compound; symmetry; case; functional; remark; result; measured
ordered CdS₀.₄Se₀.₄Te₀.₂; I4̄m2; -1.5% uniaxial strain along [001]; GGA-PBEsol; -; computed bandgap energy 0.46 eV; -
rock salt lead monoselenide; -; -1.6% biaxial strain in the (001) plane; PW91; doubtful: the gap is so narrow that the bands may be inverted; hole effective mass (harmonic mean over directions) 0.108 m_e; unstrained PbSe (Fm-3m): hole mass 0.34 m_e (weighted average)
ThPt₂Ge₂; P4/nmm; -; SevenNet-0 (machine-learned potential); -; enthalpy of formation -0.94 eV/atom; -
SnSi3CGe3; Pmm2; -; r²SCAN; -; electronic DOS in a window of about ±0.2 eV centered on the Fermi energy 0.102 states/eV per atom; -
Sc₃TiN₄; Pm3̄m; +2% uniaxial strain along [111]; GGA-PBEsol; -; "strain-induced change in total energy 5.597 meV/atom; longitudinal stress in uniaxial tension (+) or compression (−) 8.514 GPa"; -
HfO2; I41/amd; on the lattice of TiO2; LDA (VWN); -; computed minimum direct band gap 4.461 eV; unstrained HfO2 (monoclinic, P21/c): smallest direct gap 5.61 eV (powder, 300 K, diffuse reflectance)
Pb3HfSn2O9; Cmmm; -; GGA-PBE; doubtful: it includes the strain energy of another functional's geometry; enthalpy of formation -1.80 eV/atom; -
ordered In₁.₅Al₀.₅AsBi; Cm; -; r²SCAN; doubtful: it includes the strain energy of another functional's geometry; enthalpy of formation -0.21 eV/atom; -
CaTi₂GeO₆; Fm3̄m; at 6 GPa; CHGNet 0.3.0 (machine-learned potential); -; atomic volume 11.3 Å^3/atom; -
HfTaVSi₆; P2; -; PBE+rVV10L; -; computed bandgap energy 0.00 eV; -
wurtzite boron monophosphide; -; -; DFT-LDA; -; atomic volume 11.3 Å^3/atom; BP (F-43m): volume 11.77 Å³/atom (diffraction)
rock salt germanium(II) selenide; -; -; SCAN; -; K0 65 GPa; GeSe (Pnma): bulk modulus 37.9 GPa
GeSb₂Se₄; R3̄m; -; r²SCAN; doubtful: it includes the strain energy of another functional's geometry; enthalpy of formation 0.04 eV/atom; -
Al₆P₅As; P3m1; at 2 GPa; GGA-PBE; -; hole effective mass (harmonic mean over directions) 0.395 m_e; -
RbLiCrO₃; Cmcm; -; PBE+U; -; enthalpy of formation -2.03 eV/atom; -
NiZnSb; F4̄3m; +1.5% uniaxial strain along [111], other dimensions held; PET-MAD-S 1.6 (machine-learned potential); -; "strain-induced change in total energy 1.904 meV/atom; longitudinal stress in uniaxial tension (+) or compression (−) 2.384 GPa"; -